HSEsol gives orthorhombic thallium tetrathiophosphate (space group Pnma) a volume of 26 Å³/atom. Experiment gives Tl3PS4 (Pnma) a volume of 26.53 Å³/atom (diffraction).
LDA predicts that orthorhombic LiEuPSe4 (space group Ama2) has an energy of formation of -0.9 eV/atom.